Simulation summary

rVV10 predicts that RhSbS3 (space group P21/m) has a volume per atom of 21.5 Å³/atom. SevenNet-l3i5 (machine-learned potential) predicts that BaGdO$_{2}$ (barium gadolinium oxide) (space group R$\bar{3}$m) has a volume per atom of 18.4 Å³/atom. r2SCAN predicts that RhAsTe (space group Pca2$_{1}$) has a volume per atom of 19.9 Å³/atom. r2SCAN predicts that intermetallic Y$_{3}$RhPd$_{2}$Ga$_{3}$ (space group P$\bar{6}$2m) has a volume per atom of 19.4 Å³/atom. r2SCAN predicts that BaGaSnH (barium gallium tin hydride) (space group P3m1) has a volume per atom of 24.3 Å³/atom. PET-OMat-S (machine-learned potential) predicts that intermetallic Co$_{6}$NiPd (space group Pmm2) has a volume per atom of 11.5 Å³/atom. SCAN predicts that TiV3N4 (space group Pm-3m) has a volume per atom of 8.8 Å³/atom. PBEsol gives ordered NbRhAs$_{0.75}$P$_{0.25}$ (space group Pm) a volume per atom of 14.8 Å³/atom. r2SCAN predicts that Y3NiSn5 (space group P-62m) has a volume per atom of 24.4 Å³/atom. Experiment gives ErSF (P4/nmm) a volume of 15.94 Å³/atom (diffraction). PBEsol predicts that ErSF (space group P4/nmm) (remark: not the ground state) has a volume per atom of 15.6 Å³/atom. r2SCAN gives intermetallic Zr$_{6}$RuIn$_{2}$ (space group P$\bar{6}$2m) a volume per atom of 22.0 Å³/atom. Measurements on GaAs (F-43m) find a volume of 22.59 Å³/atom (diffraction). PBEsol gives gallium arsenide (space group P4$_{2}$/mnm) a volume per atom of 23.9 Å³/atom.